Pd₃S in Cmcm was studied in r²SCAN, where its average linear thermal expansivity at T = 300 K equals 10.9 ppm/°C, its α_L (full QHA, 300 K) equals 11.7 ppm/°C, its electronic part of the thermal expansion equals 0.2 ppm/°C, its mean Gruneisen coefficient γ(300 K) equals 1.36, its isochoric temperature derivative of pressure at 300 K equals 3.4 MPa/K and its zero-point volume expansion equals 0.37 % of volume.

Nb₃Te in Pm-3n was studied in r²SCAN, where its average linear thermal expansivity at T = 300 K equals 8.3 ppm/°C, its mean α_L (300–1000 K) equals 8.8 ppm/°C, its α_L (full QHA, 300 K) equals 8.7 ppm/°C, its electronic part of the thermal expansion equals 0.1 ppm/°C, its mean Gruneisen coefficient γ(300 K) equals 2.00 and its isochoric temperature derivative of pressure at 300 K equals 4.3 MPa/K.

Within r²SCAN, InNbO₄ in P2/c is found to have an average linear thermal expansivity at T = 300 K of 4.4 ppm/°C, a mean α_L (300–1000 K) of 5.6 ppm/°C, an α_L (full QHA, 300 K) of 4.4 ppm/°C, a mean Gruneisen coefficient γ(300 K) of 0.90, an isochoric temperature derivative of pressure at 300 K of 2.3 MPa/K and a zero-point volume expansion of 0.58 % of volume.

Ru₂TiSi in Fm-3m was studied in r²SCAN, where its average linear thermal expansivity at T = 300 K equals 6.5 ppm/°C, its mean α_L (300–1000 K) equals 7.1 ppm/°C, its α_L (full QHA, 300 K) equals 6.7 ppm/°C, its mean Gruneisen coefficient γ(300 K) equals 1.85, its isochoric temperature derivative of pressure at 300 K equals 5.1 MPa/K and its zero-point volume expansion equals 0.40 % of volume.

Within r²SCAN, Ba₂H₃Br in P-3m1 is found to have an average linear thermal expansivity at T = 300 K of 24.0 ppm/°C, a mean Gruneisen coefficient γ(300 K) of 1.61, an isochoric temperature derivative of pressure at 300 K of 2.1 MPa/K, a zero-point volume expansion of 1.90 % of volume, a V(300 K) of 22.62 Å3/atom and a density at 300 K of 4.37 g/cm³. Experiment gives it a volume of 21.56 Å³/atom (diffraction).

Ga₂SbAs in I-42d was studied in r2SCAN+rVV10, where its average linear thermal expansivity at T = 300 K equals 6.3 ppm/°C, its mean α_L (300–1000 K) equals 6.7 ppm/°C, its α_L (full QHA, 300 K) equals 6.5 ppm/°C, its mean Gruneisen coefficient γ(300 K) equals 0.78, its isochoric temperature derivative of pressure at 300 K equals 1.2 MPa/K and its zero-point volume expansion equals 0.34 % of volume.

Within r2SCAN+rVV10, InBi in P4/nmm is found to have an average linear thermal expansivity at T = 300 K of 12.8 ppm/°C, an α_L (full QHA, 300 K) of 14.0 ppm/°C, an electronic part of the thermal expansion of 0.1 ppm/°C, a mean Gruneisen coefficient γ(300 K) of 0.93, an isochoric temperature derivative of pressure at 300 K of 1.3 MPa/K and a zero-point volume expansion of 0.17 % of volume. When it is measured, the linear thermal expansion coefficient is -86 10⁻⁶/K (along c, 300 K) and the Grüneisen parameter is 0.6 (B10 tetragonal, 298 K, approximate value).

2H-SnS2 in P-3m1 was studied in r2SCAN+rVV10, where its average linear thermal expansivity at T = 300 K equals 11.1 ppm/°C, its mean α_L (300–1000 K) equals 11.7 ppm/°C, its α_L (full QHA, 300 K) equals 12.2 ppm/°C, its mean Gruneisen coefficient γ(300 K) equals 0.49, its isochoric temperature derivative of pressure at 300 K equals 0.80 MPa/K and its zero-point volume expansion equals 0.45 % of volume.

Within r²SCAN, C15 NbCr₂ is found to have an average linear thermal expansivity at T = 300 K of 5.6 ppm/°C, a mean α_L (300–1000 K) of 6.1 ppm/°C, an α_L (full QHA, 300 K) of 5.7 ppm/°C, an electronic part of the thermal expansion of 0.1 ppm/°C, a mean Gruneisen coefficient γ(300 K) of 1.43 and an isochoric temperature derivative of pressure at 300 K of 4.0 MPa/K.

Ba₃Nb₂O₇ in I4/mmm was studied in r²SCAN, where its average linear thermal expansivity at T = 300 K equals 8.7 ppm/°C, its mean α_L (300–1000 K) equals 9.9 ppm/°C, its α_L (full QHA, 300 K) equals 9.2 ppm/°C, its electronic part of the thermal expansion equals 0.1 ppm/°C, its mean Gruneisen coefficient γ(300 K) equals 1.55 and its isochoric temperature derivative of pressure at 300 K equals 3.6 MPa/K.

Within r²SCAN, Co₂Al₅ in P6₃/mmc is found to have an average linear thermal expansivity at T = 300 K of 9.5 ppm/°C, a mean α_L (300–1000 K) of 10.6 ppm/°C, an α_L (full QHA, 300 K) of 9.9 ppm/°C, a mean Gruneisen coefficient γ(300 K) of 1.45, an isochoric temperature derivative of pressure at 300 K of 3.9 MPa/K and a zero-point volume expansion of 0.63 % of volume.

Within r²SCAN, chalcopyrite CuBS₂ is found to have an average linear thermal expansivity at T = 300 K of 8.6 ppm/°C, a mean α_L (300–1000 K) of 10.2 ppm/°C, an α_L (full QHA, 300 K) of 8.9 ppm/°C, a mean Gruneisen coefficient γ(300 K) of 1.33, an isochoric temperature derivative of pressure at 300 K of 3.1 MPa/K and a zero-point volume expansion of 0.81 % of volume.

Within r²SCAN, BaNb₇O₉ in P4/mmm is found to have an average linear thermal expansivity at T = 300 K of 6.2 ppm/°C, a mean α_L (300–1000 K) of 7.2 ppm/°C, an α_L (full QHA, 300 K) of 6.4 ppm/°C, a mean Gruneisen coefficient γ(300 K) of 1.50, an isochoric temperature derivative of pressure at 300 K of 3.9 MPa/K and a zero-point volume expansion of 0.54 % of volume.

Within r²SCAN, 3R beta-CuSCN in R3m is found to have an average linear thermal expansivity at T = 300 K of 13.6 ppm/°C, an α_L (full QHA, 300 K) of 14.8 ppm/°C, a mean Gruneisen coefficient γ(300 K) of 0.94, an isochoric temperature derivative of pressure at 300 K of 1.8 MPa/K, a zero-point volume expansion of 0.72 % of volume and a V(300 K) of 17.22 Å3/atom. Experiment gives CuSCN (Pbca) a volume of 16.53 Å³/atom (diffraction).

Within r²SCAN, Mg2Si in Pnma is found to have an average linear thermal expansivity at T = 300 K of 18.5 ppm/°C, an α_L (full QHA, 300 K) of 20.0 ppm/°C, a mean Gruneisen coefficient γ(300 K) of 1.66, an isochoric temperature derivative of pressure at 300 K of 3.2 MPa/K, a zero-point volume expansion of 0.85 % of volume and a V(300 K) of 19.93 Å3/atom. Experimentally, Mg2Si (Fm-3m) has a linear thermal expansion coefficient of 11.5 10⁻⁶/K (300 K), a Grüneisen parameter of 1.17 (polycrystal, 295 K, macroscopic value from thermal expansion and calorimetry) and a volume of 21.34 Å³/atom (diffraction).

Ba₃W₂O₉ in R-3c was studied in r²SCAN, where its average linear thermal expansivity at T = 300 K equals 18.7 ppm/°C, its mean Gruneisen coefficient γ(300 K) equals 1.86, its isochoric temperature derivative of pressure at 300 K equals 4.1 MPa/K, its zero-point volume expansion equals 0.68 % of volume, its V(300 K) equals 15.18 Å3/atom and its density at 300 K equals 7.22 g/cm³. Experimentally, it has a volume of 14.80 Å³/atom (diffraction).